Computed values

DFT-r2SCAN gives MoCoPt2 [Pmm2] (spins up-down-up-down) a magnetic moment of 0.00 Bohr magnetons per atom.
DFT-r2SCAN predicts that Ba6InBiSb [P-6] has a D_calc of 5.255 g/cm³, a nearest-neighbor distance averaged over all atoms of 3.617 angstrom, a lattice parameter along the a axis of 9.233 angstrom, a cell parameter along the c axis of 5.434 angstrom and a mean In-site bond distance (CN = 9) of 3.702 angstrom.
DFT-HSE06 gives Zn2InPN4 [I-4] a calculated Eg^dir of 3.294 eV.
DFT-r2SCAN predicts that S4V5 [I4/m] (-1.2% biaxial strain in the (100) plane) has a volume of 13.9 Å3/atom. In experiments on unstrained S4V5 (I4/m), the volume is 14.47 Å³/atom (diffraction).
DFT-HSE06 predicts that MgLa3N [Pmmm] (-1% biaxial strain in the (010) plane) has an electronic DOS in a window of about ±0.2 eV centered on the Fermi energy of 0.816 states/eV per atom, a strain energy per atom of 1.355 meV/atom and an average in-plane stress (tensile positive) of -0.728 GPa.
DFT-r2SCAN gives Al2GaLa2Sn [Imm2] a D_calc of 5.598 g/cm³ and a nearest-neighbor distance averaged over all atoms of 2.792 angstrom.
HISS+SOC predicts that MgO8Pd4 [R-3m] (remark: doubtful) has a calculated Eg of 1.85 eV.
mBEEF gives O6S2TeY6 [P-31m] a calculated Eg of 2.79 eV.
rVV10 gives F2H18N2PdSn6 [C2/m] (at 3 GPa) a volume of 12.2 Å3/atom.
vdW-DF gives Ti2ZnN [P63/mmc] an electronic DOS in a window of about ±0.2 eV centered on the Fermi energy of 0.591 states/eV per atom.
r²SCAN+rVV10 predicts that Be2Zn5S7 [R3m] (+3% biaxial strain in the (0001) plane) has an average electron effective mass of 0.25 mₑ.
DD-PBE0 predicts that Ba2Sc2O5 [P4/mmm] has a calculated Eg^dir of 3.442 eV.
r²SCAN+D3(BJ) predicts that AuS [C2/m] has a bulk modulus B of 32 GPa.
PBE0@PBE predicts that Hg3Mg5S7Se [P3m1] (+1% biaxial strain in the (0001) plane) has a calculated Eg^dir of 2.189 eV.
DFT-PBEsol predicts that ilmenite CdO3Sn [R-3] has a volume of 13.0 Å3/atom.
r²SCAN+rVV10 gives Ga2InN5Sc2 [I4mm] an average electron effective mass of 0.31 mₑ.